DFT results

Q: What does DFT-r2SCAN give for the (110) surface of diamond cubic Si (space group Fd-3m) (17.4 Å film, hydrogen-capped)?
A: The valence band maximum below the vacuum level is 4.8 eV.

Task: estimate the DFT-PBEsol result for CoCu (space group P-3m1).
Answer: elastic constant C<sub>12</sub> 160.6 GPa, elastic constant C<sub>13</sub> 108.6 GPa, elastic constant C<sub>33</sub> 345.7 GPa, elastic constant C<sub>44</sub> 62.37 GPa, largest atomic spin magnetic moment 1.586 Bohr magnetons and Poisson's ratio ν<sub>H</sub> in the Hill approximation 0.320

Task: estimate the DFT-r2SCAN result for ZrV<sub>2</sub>H<sub>4</sub> (space group I4<sub>1</sub>/a).
Answer: DOS near E<sub>F</sub> (about ±0.4 eV) 0.461 states/eV per atom

Q: What does DFT-HSE06 give for wurtzite zinc sulfide?
A: The calculated max. energy gap near E<sub>F</sub> is 3.397 eV and the calculated HOMO-LUMO energy gap ΔE<sub>HL</sub> is 3.397 eV.
Experiment gives it a band gap of 3.91 eV (2H, 2 K, gap at Gamma).

Task: estimate the r2SCAN+rVV10 result for SnPbTe<sub>2</sub> (space group P4/mmm) (remark: doubtful: the cell and its end members may not have kept one structure).
Answer: alloy formation enthalpy from the Fm-3m parent compounds SnTe and PbTe 7.372 meV per atom

Task: estimate the HSE06@PBE result for the (010) surface of InGaN2 (space group Cm) (5.0 Å film).
Answer: calculated direct gap E<sub>g</sub>,dir 1.634 eV
As measured, In0.5Ga0.5N (alloy, wurtzite, P63mc) has a band gap of 1.75 eV (film, 295 K, optical absorption).

Task: estimate the DFT-r2SCAN result for marcasite-type nickel diarsenide.
Answer: DOS near E<sub>F</sub> (about ±0.2 eV) 0.354 states/eV per atom

Q: What does vdW-DF2 give for the (010) surface of PdNiSi<sub>2</sub> (space group Pmn2<sub>1</sub>) (21.5 Å film)?
A: The work function φ is 4.8 eV.

Task: estimate the DFT (LDA) result for the (010) surface of tungsten diphosphide (space group Cmc2<sub>1</sub>) (22.4 Å film).
Answer: DOS near E<sub>F</sub> (about ±0.2 eV) 0.297 states/eV per atom

Task: estimate the DFT-PBE result for the (001) surface of LiAg (space group I4<sub>1</sub>/amd) (9.1 Å film) (remark: doubtful).
Answer: DOS near E<sub>F</sub> (about ±0.2 eV) 0.267 states/eV per atom

Task: estimate the RPBE+U result for the (001) surface of KMnS<sub>2</sub> (space group C2/c) (9.7 Å film).
Answer: largest atomic spin magnetic moment 4.073 Bohr magnetons

Task: estimate the PBEsol+D3(BJ) result for Sn2S3Se (space group P21/m).
Answer: volume 22 Å³ per atom

Q: What does DFT (LDA) give for an I dopant on a Se site (I<sub>Se</sub>) (site 2 of 7) in ordered WSe<sub>1.75</sub>Te<sub>0.25</sub> (space group P3m1) (1 in 28) (remark: doubtful: it includes the strain energy of another functional's geometry)?
A: The substitution energy is 1.7 eV.

Task: estimate the HSE06@PBE result for the (0001) surface of ilmenite-type magnesium metastannate (space group R-3) (14.1 Å film).
Answer: conduction band minimum below the vacuum level 2.9 eV

Q: What does PBEsol+D3 give for a sheet of Bi2Sb2Se3Te3 (space group Pm) (1 layer)?
A: The energy of cleavage is 0.5 J m-2.

Q: What does HSE06@PBE give for the (110) surface of GeSiO4 (space group C2221) (15.0 Å film)?
A: The valence band maximum below the vacuum level is 9.7 eV.

Q: What does HSE06@PBE give for Ge<sub>2</sub>BiSb<sub>3</sub>Te<sub>8</sub> (space group Pm) (remark: doubtful: the step to a band edge, which was taken from another method's bands, may not hold here)?
A: The calculated E<sub>g</sub> is 0.4 eV.

Q: What does PET-OMAD-S (machine-learned potential) give for CsInI2 (space group P-3m1)?
A: The B<sub>0</sub> is 13 GPa.

Q: What does DFT-PBEsol give for the (11-20) surface of CuNiSeTe (space group R3m) (3.7 Å film)?
A: The surface energy γ is 0.4 J m-2.

Task: estimate the DFT-PBE result for the (100) surface of Ta<sub>3</sub>Ga<sub>2</sub> (space group P4/mbm) (10.3 Å film).
Answer: work function φ 4.4 eV

Task: estimate the DFT-r2SCAN result for the (010) surface of In<sub>2</sub>AlPAs<sub>2</sub> (space group Imm2) (18.7 Å film).
Answer: valence band maximum below the vacuum level 5.2 eV

Q: What does DFT-PBEsol give for the (001) surface of MnP-type nickel monosilicide (8.4 Å film)?
A: The DOS near E<sub>F</sub> (about ±0.2 eV) is 0.528 states/eV per atom.

Task: estimate the r2SCANh result for an Ag dopant on a Mn site (Ag<sub>Mn</sub>) in manganese(II) bromide (space group C2/m) (1 in 12).
Answer: calculated max. energy gap near E<sub>F</sub> 3.468 eV, calculated HOMO-LUMO energy gap ΔE<sub>HL</sub> 0.322 eV, total spin moment m<sub>s</sub> of the cell 6 Bohr magnetons and largest atomic spin magnetic moment 4.546 Bohr magnetons
In experiments on MnBr2 (P-3m1), the band gap is 5.1 eV (film, 2 layers, 1.7 K, scanning tunnelling spectroscopy).

Task: estimate the DFT-r2SCAN result for a neutral N monovacancy (V<sub>N</sub>) (next to 2 B) in GaAlB<sub>2</sub>N<sub>4</sub> (space group Amm2) (32-atom cell).
Answer: largest host-atom relaxation distance 0.283 Å